{"compound": "stannite-type Cu₂HgGeS₄", "system": "ε_biax = +1% in the (001) plane", "method": "SevenNet-0 (machine-learned potential)", "volume [Å³ per atom]": 20.6, "experiment": "unstrained Cu2HgGeS4 (I-42m): volume 19.84 Å³/atom (diffraction)"}